FeCoO2 [P4/mmm]
functional: DFT (PBEsol)
remark: not the ground state; doubtful
spin polarisation of the electronic states near the Fermi level: -74.38 %

MgYTl [P-62m], Al substituting for Mg, 16.7% Al
functional: DFT (PBEsol)
average DOS within approximately ±0.4 eV of the Fermi level: 0.413 states/eV per atom

Ti₄Ni₄GeSi₃ [No. 6], Ag substituting for Ni (AgNi) (site 1 of 4), x_Ag = 25%
functional: DFT (PBEsol)
unit-cell parameter a: 6.195 angstrom
lattice parameter b: 3.694 angstrom
lattice constant c: 7.146 angstrom
mean dopant–neighbour distance over the 12 closest atoms: 2.724 angstrom
relative change in mean atomic volume: 4.964 %

PtInSn [No. 59]
functional: DFT (PBEsol)
average DOS within approximately ±0.4 eV of the Fermi level: 0.335 states/eV per atom
polycrystalline shear modulus in the Voigt-Reuss-Hill approximation: 34.41 GPa
Young's modulus (Voigt–Reuss–Hill average): 93.23 GPa

Ta₂NbP₃ [No. 189]
functional: PET-OMat-S (machine-learned potential)
stiffness matrix element C44: 187.6 GPa
Poisson's ratio νH in the Hill approximation: 0.240
longitudinal acoustic velocity (polycrystalline average): 6.181 km s⁻¹
polycrystalline transverse sound velocity: 3.615 km s⁻¹
elastic Debye temperature θD: 473.3 K

MnSe [No. 12], neutral Se-on-Mn antisite (SeMn), 36-atom supercell at +2% equibiaxial strain parallel to (112̄0), Se-rich growth conditions
functional: PET-OMat-S (machine-learned potential)
formation energy: 0.96 eV

wurtzite BP, (101̄0) slab, 11.1-Å-thick slab
functional: HSEsol
IP: 5.49 eV

TaNbAsP [No. 44], (010) slab, 3.4-Å-thick slab
functional: PET-OMAD-S (machine-learned potential)
γ_surf: 2.09 J/m2

SnO2 [P3121]
functional: RPBE
calculated VBM–CBM gap: 1.93 eV
measured: SnO2 (phase not stated): band gap 3.6 eV (bulk, approximate)

Ga₂SSe [No. 187]
functional: PBE+D3(BJ)
heat of formation: -0.64 eV atom⁻¹

Sn₃Se₂S₄ [No. 2], ultrathin sheet, 2-layer
functional: DFT-LDA
IP: 6.52 eV

FeCoNi₂ [No. 99]
functional: DFT (PBEsol)
average DOS within approximately ±0.2 eV of the Fermi level: 1.006 states/eV per atom
average electron speed at the Fermi level: 2.794 10⁵ m/s
spin polarisation of the electronic states near the Fermi level: -62.10 %
maximum spin magnetic moment on a single atom: 2.519 μ_B

CaHfAs2 [R-3m], neutral Hf vacancy, under -0.5% of biaxial strain in the (0001) plane ({111} on the underlying cubic axes), 28-atom cell
functional: DFT (PBE)
average DOS within approximately ±0.4 eV of the Fermi level: 0.374 states/eV per atom

RuIrZnSn [No. 99]
functional: DFT (PBEsol)
cell volume per atom: 14.9 Å^3/atom

ScIn₃N₄ [No. 221], Zr substituting for Sc (ZrSc), 1 out of 4
functional: DFT (PBE)
calculated largest eigenvalue gap in the neighborhood of the Fermi level: 0.237 eV
calculated gap between the highest occupied and lowest unoccupied levels: 0.000 eV

In₂Mn₂O₇ [No. 227], neutral native Mn interstitial (Mnᵢ), supercell of 44 atoms
functional: revTPSS
cell spin magnetic moment: 27 μ_B
maximum spin magnetic moment on a single atom: 3.651 μ_B

Hf₃ZrSeS₃Te₄ [No. 8]
functional: DFT-LDA
remark: doubtful: it includes the strain energy of another functional's geometry
E_mix (ref. Hf₃ZrSe₄Te₄ and Hf₃ZrS₄Te₄, both Cm): -0.706 meV/atom

wurtzite CdO, (112̄0) slab, 5.5-Å-thick slab
functional: DFT (PBEsol)
γ_surf: 0.88 J/m2
measured: CdO (Fm-3m): mean surface energy 0.5 J/m² (rough surface enthalpy from heat of dissolution of powder, heat of solution calorimetry)

clinopyroxene MgGeO3 [C2/c]
functional: PET-MAD-S 1.6 (machine-learned potential)
cell volume per atom: 10.9 Å^3/atom
measured: volume 10.88 Å³/atom (293 K, diffraction)

CuSn₄ [No. 68], (110) slab, 11.1-Å-thick slab
functional: DFT (PBEsol)
work function: 4.21 eV

CsReO₄ [No. 70], W substituting for Re (WRe), 1 out of 4
functional: DFT (PBEsol)
calculated largest eigenvalue gap in the neighborhood of the Fermi level: 3.965 eV
calculated gap between the highest occupied and lowest unoccupied levels: 0.000 eV

ZrO2 [P42/nmc], (100) surface, 3.6 Å film
functional: PBE0@PBE
calculated VBM–CBM gap: 6.19 eV
measured: bulk ZrO2 (tetragonal, P42/nmc): band gap 5.8 eV

Ni₂PClBr₂ [No. 25], ultrathin sheet, 2-layer
functional: DFT-LDA
magnetization M: 0.00 μ_B/atom

Heusler NbRu₂Al, (110) slab, 6.5-Å-thick slab
functional: DFT (PBEsol)
work function: 4.61 eV

TiSnS3Se [P3m1], neutral Se-on-Ti antisite, 24-atom cell, from the pure elements
functional: DFT-LDA
remark: doubtful: it includes the strain energy of another functional's geometry
formation energy: 4.25 eV

CdHgTe₂ [No. 156], (112̄0) slab, 9.2-Å-thick slab
functional: DFT (PBEsol)
electron affinity χ: 4.04 eV

TiNiGe2 [Pmn21], (100) surface, 5.8 Å film
functional: DFT (PBEsol)
work function: 4.52 eV

Ca6SiCO2 [Fm-3m]
functional: DFT (PBE)
heat of formation: -1.06 eV atom⁻¹

rock-salt ScBi [Fm-3m], (001) surface, 8.9 Å film
functional: DFT (PBEsol)
average DOS within approximately ±0.2 eV of the Fermi level: 0.217 states/eV per atom

CuO [No. 131], (101) slab, 5.1-Å-thick slab
functional: DFT (PBEsol)
average DOS within approximately ±0.2 eV of the Fermi level: 0.656 states/eV per atom

LiAgBi2I8 [C2/m]
functional: DFT (PBE)
remark: doubtful
electron band mass: 0.40 m_e

alpha-B [No. 166], neutral B vacancy (VB) (7-fold site), supercell of 48 atoms
functional: WC
calculated largest eigenvalue gap in the neighborhood of the Fermi level: 0.727 eV
calculated gap between the highest occupied and lowest unoccupied levels: 0.000 eV
measured: undoped B (phase not stated): band gap 1.5 eV (approximate)